DFT results

triclinic RbAuAl2Te4 (P1, No. 1) | DFT (r2SCAN) | modulus of elasticity in shear 5 GPa | elastic modulus 13 GPa
orthorhombic (BF3)(PF3) (P212121, No. 19), (201) slab | r²SCAN+rVV10 | γ_surf 0.10 J/m2
Ca2(O2)F2 (C2/m), (11-1) surface | r²SCAN+rVV10 | γ_surf 0.67 J/m2
Cd3TeO6 (R-3) | hybrid DFT (HSE06) | mean atomic volume 13.6 Å³ per atom
triclinic W3O5(PO4)2 (P-1, No. 2) | r²SCAN+rVV10 | ρ 5.48 g/cm^3 | decomposition energy ΔEd (compound minus competing phases) 7 meV per atom | cohesive energy Ec 6.19 eV atom⁻¹ | DOS at the Fermi level 0.14 per eV per atom
cubic SrHg3Ti4O12(321) surface (Im-3, No. 204) | DFT (r2SCAN) (remark: perhaps lowered by a distortion) | γ_surf 1.11 J/m2
orthorhombic Li3Zr2NbIrPt2Ga3 (Imm2, No. 44) | DFT (r2SCAN) | ρ 9.87 g/cm^3 | decomposition energy ΔEd (compound minus competing phases) 14 meV per atom | cohesive energy Ec 4.95 eV atom⁻¹
orthorhombic RbSnBi (Pnma, No. 62) | hybrid DFT (HSE06) | theoretical band-gap energy 1.36 eV
orthorhombic Cs2RbVTe3Se (Pmn21, No. 31) | r²SCAN+rVV10 | theoretical band-gap energy 1.08 eV
rhombohedral LiMgTi2NbC2O3 (R3m, No. 160), spin-orbit: if heavy | DFT (r2SCAN) | electrical resistivity of a square nanowire 8 nm wide at 300 K (r2SCAN, with any SOC correction) 36.9 uOhm cm
monoclinic PbAuF5(100) surface (C2/c, No. 15) | r²SCAN+rVV10 (remark: perhaps lowered by a distortion) | γ_surf 0.24 J/m2
tetragonal TiSiAs (P4/nmm, No. 129) | DFT (r2SCAN) | modulus of elasticity in shear 100 GPa | elastic modulus 241 GPa
NaCl-type RbH | DFT (r2SCAN) | incompressibility 12 GPa; vs experiment: bulk modulus 10 GPa (powder, high-pressure X-ray diffraction)
Cs6Ta5ReOCl2F32 (P1) | r²SCAN+rVV10 | formation enthalpy -3.31 eV atom⁻¹
TaSbO5 (Cc) | r²SCAN, without spin-orbit coupling, over all directions | electron band mass 0.71 m₀
trigonal Li5BaYCdBi2Sb2 (P3m1, No. 156), temperature: 300 | Boltzmann equation in PET-MAD, on a structure that the potential relaxed and DFT didn't | average κL at 300 K (MLIP, BTE) 0.87 W/m·K | phonon thermal conductivity in the direction of highest conductivity at 300 K from Boltzmann transport calculations with an ML potential 0.99 W/m·K | lattice thermal conductivity along the least conductive direction at 300 K (BTE, machine-learned potential) 0.63 W/m·K | ratio of largest to smallest principal lattice thermal conductivity at 300 K from the phonon Boltzmann equation with a machine-learnt potential 1.56 | mean phonon thermal conductivity κph at 300 K for isotopically pure material (Boltzmann transport, machine-learned force field) 0.88 W/m·K | phonon ⟨Γ/ω⟩ at 300 K (MLIP, BTE) 5.97 %
hexagonal HfI2 (P63/mmc, No. 194) | HSE06+D3 | formation enthalpy -0.86 eV atom⁻¹
monoclinic MgInAlO4(001) surface (P2/m, No. 10) | DFT (r2SCAN) | γ_surf 0.71 J/m2
tetragonal PbBrF (P4/nmm, No. 129) | DFT (r2SCAN) | ρ 7.52 g/cm^3 | decomposition energy ΔEd (compound minus competing phases) -34 meV per atom | cohesive energy Ec 3.54 eV atom⁻¹
monoclinic Na3YSi6O15 (C2/m, No. 12) | DFT (r2SCAN) | electronic dielectric permittivity εel (r2SCAN meta-GGA) 2.42
orthorhombic NbSiB (Pmmm, No. 47) | DFT (r2SCAN) | mean atomic volume 11.8 Å³ per atom
hexagonal Ni5O8 (P63mc, No. 186) | r²SCAN+U | mean atomic volume 10.6 Å³ per atom
Cu2CdP8 (P21/c), temperature: 300, carriers: holes, doping: 19 | phonons at Γ and the response to a field (r²SCAN+rVV10) | static dielectric constant used in AMSET 18.1 | polar phonon effective energy ħω_eff 9 meV
Ni2GaAs (Pmmn) | DFT (PBEsol) | incompressibility 138 GPa
YCoC (Cmcm), no spin | DFT (r2SCAN) | ρ 6.02 g/cm^3 | cohesive energy Ec 5.68 eV atom⁻¹ | DOS at the Fermi level 0.569 per eV per atom
PbPt2S3 (P41212), (103) surface | DFT (r2SCAN) | γ_surf 0.72 J/m2
orthorhombic CuTaWSe4 (Pmn21, No. 31), temperature: 600, bands: hse06, carriers: holes, doping: 19 | phonons at Γ and the response to a field (r²SCAN) | static dielectric constant used in AMSET 13.8 | polar phonon effective energy ħω_eff 17 meV
tetragonal Li2CuTaSe4 (P-42m, No. 111) | hybrid DFT (HSE06) (remark: without LO-TO splitting) | highest-frequency Γ mode without LO–TO splitting 385 cm-1
cubic Sc3Al5O12 (Ia-3d, No. 230), temperature: 300 | DFT (r2SCAN) | phonon thermal conductivity κph in the direction where it is highest, from the Boltzmann equation with r2SCAN at 300 K 5.22 W/m·K | relative weight of four-phonon processes in the scattering of heat-conducting phonons at 300 K (r2SCAN Boltzmann transport) 5.3 % | Λ at κ_cum/κL = 0.5 (r2SCAN phonon BTE, 300 K) 37.8 nm | lattice thermal conductivity along the a axis at 300 K from the Boltzmann transport equation with r2SCAN 5.22 W/m·K | b-axis κl at T = 300 K obtained by solving the BTE with the r²SCAN functional 5.22 W/m·K | c-axis phonon thermal conductivity κph at T = 300 K (Boltzmann transport equation, r²SCAN meta-GGA) 5.22 W/m·K
cubic PtSiS (P213, No. 198) | hybrid DFT (HSE06) | formation enthalpy -0.82 eV atom⁻¹
hexagonal Ag2V2Te3 (P63/mmc, No. 194) | hybrid DFT (HSE06) | theoretical minimum direct band gap 1.95 eV
trigonal PbLuMn2Te8 (P3m1, No. 156) | r²SCAN+rVV10, from the optical spectrum | conduction-electron plasma energy 1.36 eV